At the LDA level, a 2D sheet of ordered WS1.5Se0.5 (remark: doubtful) shows an electron band mass of 0.43 m₀.
According to GGA-PBEsol, BiSe3 (space group R3m) has a cell volume per atom of 24.6 Å^3/atom.
According to r²SCAN, WC-type VC (+2% biaxial strain parallel to (0001), zero out-of-plane strain) (remark: without LO-TO splitting) has a top zone-centre optical mode of 487 1/cm.
According to PET-OMat-S (machine-learned potential), HfTi2NiSi4 (space group Pm) has a heat of formation of -0.54 eV/atom.
According to GGA-PBE, ordered Hf0.6Zr0.4N (space group No. 71) (remark: doubtful: it includes the strain energy of another functional's geometry) has a heat of formation of -1.73 eV/atom.
According to GGA-PBEsol, HfSn3O8 (space group No. 10) (biaxially strained by -1.2% in the (001) plane) has a reciprocal of the direction-averaged inverse hole effective mass of 1.590 m₀, an energy relative to the unstrained structure of 3.185 meV per atom and a direction-averaged in-plane stress σip (positive for tension) of -3.199 GPa.
According to GGA-PBE, Si3GeSn2 (space group No. 8) has a heat of formation of 0.12 eV/atom.
At the PBE+D3(BJ) level, IrPtS2Te2 (space group No. 8) shows a heat of formation of -0.35 eV/atom.
According to GGA-PBE, ordered CdW0.5Mo0.5O4 (space group No. 3) has a cell volume per atom of 13.0 Å^3/atom.
At the GGA-PBEsol level, Mg4ZnSb (space group No. 166) (remark: doubtful) shows an electronic density of states near the Fermi level (within about 0.2 eV) of 0.251 states/eV per atom.
At the LDA level, ZrAl4Nb3N8 (space group No. 160) (P = 10 GPa) shows an electronic density of states near the Fermi level (within about 0.4 eV) of 0.251 states/eV per atom.
According to GGA-PBE, NaRbNbSe2 (space group No. 156) has a cell volume per atom of 28.2 Å^3/atom.
At the r²SCAN level, PbTiO3 (space group No. 221) (using the PbZrO3 cell parameters) shows a Hill-averaged Poisson ratio of 0.217, a vL (polycrystal) of 4.795 km s⁻¹, a transverse acoustic velocity vT in polycrystalline form of 2.884 km s⁻¹ and a Debye temperature ΘD from the average sound velocity of 390.9 K. In the lab, unstrained PbTiO3 (tetragonal perovskite, P4mm) shows a Poisson's ratio of 0.2. In the lab, unstrained PbTiO3 (P4mm) shows a Debye temperature of 337 K (polycrystal, calorimetric, specific heat).
At the LDA level, Li4InVO6 (space group No. 8) (remark: doubtful: it includes the strain energy of another functional's geometry) shows a heat of formation of -2.27 eV/atom.
At the LDA level, Cu2NCl (space group C2) shows a heat of formation of 0.14 eV/atom.
According to CHGNet 0.3.0 (machine-learned potential), NaY2Zn8In (space group No. 25) (-0.8% uniaxial strain parallel to [001]) has an energy relative to the unstrained structure of 0.114 meV per atom and a uniaxial stress (+ tensile, − compressive) of -0.239 GPa.